Computed values

At the PBEsol level, yttrium indium gallium arsenide (YInGaAs₃) [C2/m, #12] shows a V/N of 22.0 Å3/atom.

Experimentally, LiTaO3 (rhombohedral, R3c) has a formation enthalpy of -1416 kJ/mol (powder, 298 K, oxide melt solution calorimetry with thermochemical cycle). According to RPBE, LiTaO₃ (lithium metatantalate) [Pnma, #62] (remark: doubtful: it includes the strain energy of another functional's geometry) has a formation energy from the elements of -2.42 eV atom⁻¹.

At the r2SCAN level, Cu3VSe2S2 [Cmm2] (+2.4% biaxial strain in the (010) plane) shows a longest Se bond length in the first coordination shell of 2.430 Å and an εzz (z normal to the (010) plane) of -1.664 %.

According to MEAM (force field), Cu3Au-type TiPt₃ has a lowest optical phonon frequency at Γ (imaginary shown as negative) of 126.0 cm^-1.

According to r2SCAN, the Pd-Cu-In compound PdCu₂In₃ [R3m, #160] (under 4 GPa pressure) has a mean density of states in a window of roughly ±0.2 eV centred on EF of 0.336 states/eV per atom.

According to PET-MAD-S 1.6 (machine-learned potential), Li2PdAl [F-43m] has an incompressibility of 67 GPa.

According to PBEsol, the Mn-Co-Pt-Ni compound MnCoPtNi [Pmm2, #25] (+1% biaxial (100) strain at constant perpendicular cell length) has a magnetization M of 1.52 μB/atom.

In experiments on GaP (phase not stated), the band gap is 2.25 eV (300 K, thermal band gap). At the HSE06@PBE level, GaP (gallium(III) phosphide) [R3̄m, #166] shows a calculated band gap of 1.43 eV.

According to PBEsol, TiTaSiGe [Pmmm, #47] has a longest Ta bond length in the first coordination shell of 2.943 Å.

At the PBE level, aluminum indium gallium oxide (Al₂InGaO₆) [P6̄m2, #187] (remark: doubtful: it includes the strain energy of another functional's geometry) shows a formation energy from the elements of -1.99 eV atom⁻¹.

At the rev-vdW-DF2 level, TaMoS2Se2 [P3m1] shows a V/N of 20.1 Å3/atom.

Experiment gives unstrained GaSe (P63/mmc) a volume of 24.13 Å³/atom (diffraction). According to SevenNet-0+D3(BJ) (machine-learned potential), gamma-gallium(II) selenide [R3m, #160] (ε_biax = -1% in the (0001) plane) has a V/N of 24.4 Å3/atom.

At the HSE06@PBE level, a sheet of In₂SeS (in-plane strain: +0.5%, biaxial) (remark: doubtful) shows an IP of 6.49 eV.

At the PBEsol level, lead hafnium titanium oxide (Pb₂HfTiO₆) [Pmm2, #25] (remark: doubtful) shows a Hf-site bond length averaged over the 6 nearest neighbours of 2.066 Å.

At the PBEsol level, yttrium scandium nitride (YScN₂) [C2/m, #12] (+0.8% uniaxial deformation along [100]) shows a lowest optical phonon frequency at Γ (imaginary shown as negative) of 111.0 cm^-1.

According to r2SCAN, calomel (dimercury dichloride) (ε_biax = +2% in the (100) plane) (remark: doubtful) has a directional harmonic mean hole mass ⟨1/mh*⟩⁻¹ of 1.020 mₑ.

According to PBE, Er3Co5Ni6B4 [P6/mmm] has a formation energy from the elements of -0.46 eV atom⁻¹.

At the LDA level, Zr₃CN₂ [C2/m, #12] (remark: doubtful: it includes the strain energy of another functional's geometry) shows a configurational energy relative to the ordered C2/m structure containing 44% unlike pairs of 8.840 meV atom⁻¹.

At the PET-MAD-S 1.6 (machine-learned potential) level, Cs₃HBr₂ [P6̄m2, #187] (remark: without LO-TO splitting) shows a highest-frequency Γ mode without LO–TO splitting of 524 cm^-1.

When Ag2HgI4 (I-4) is measured, the band gap is 2.45 eV (nanostructure, diffuse reflectance). At the PBE level, Ag₂HgI₄ (silver tetraiodomercurate(II)) [I4̄, #82] (ε_biax = +2.4% in the (001) plane) shows a calculated band gap of 1.15 eV.

At the MACE-MPA-0 (machine-learned potential) level, yttrium lutetium aluminum oxide (YLuAl₂O₆) [P3̄m1, #164] (ε_biax = -1% in the (101̄0) plane) shows an energy relative to the unstrained structure of 1.944 meV atom⁻¹ and a mean in-plane stress σ∥ (positive = tensile) of -2.667 GPa.

According to PBE+D3, Ga₄Te₃Se [P3m1, #156] (+3% uniaxial deformation along [0001]) has a V/N of 30.3 Å3/atom.

According to MACE-MPA-0 (machine-learned potential), a sheet of ScSbSe₂Te (in-plane strain: +2%, biaxial) has an energy relative to the unstrained structure of 6.010 meV atom⁻¹ and an average in-plane stress (tensile positive) of 1.620 N/m.

At the rVV10 level, Ta₂GaC MAX phase shows a formation energy from the elements of -0.47 eV atom⁻¹.

According to r2SCAN, a sheet of Ge4P2BrCl (+6% uniaxial strain in its plane, at right angles to a shortest lattice vector) (remark: doubtful) has an EA of 4.31 eV.

According to PBE, Ni₆CSn₂ [P6̄2m, #189] has an incompressibility of 155 GPa.

Measurements on Y2O3 (Ia-3) find a volume of 14.81 Å³/atom (diffraction). At the PET-OMat-S (machine-learned potential) level, Y₂O₃ (yttrium(III) oxide) [Pbcn, #60] shows a V/N of 14.3 Å3/atom.

At the PBEsol level, TaNbC [P3m1] (remark: doubtful) shows a Drude plasma frequency for light polarized along c of 3.188 eV.

According to B3LYP, copper indium scandium oxide (Cu₂InScO₄) [P3̄m1, #164] (ε_biax = +1.5% in the (112̄0) plane) has a calculated minimum vertical band gap of 3.068 eV.

According to LDA, the Zr-Ni compound ZrNi₃ [Pm3̄m, #221] (fixed TiNi₃ cell) has a magnetization M of 0.00 μB/atom.

At the revPBE level, MgCNi₃ [Pm3̄m, #221] shows a V/N of 11.3 Å3/atom.

At the PBE level, NiSi2 [Fm-3m] (-2% uniaxial strain along [001]) shows a calculated band gap of 0.00 eV.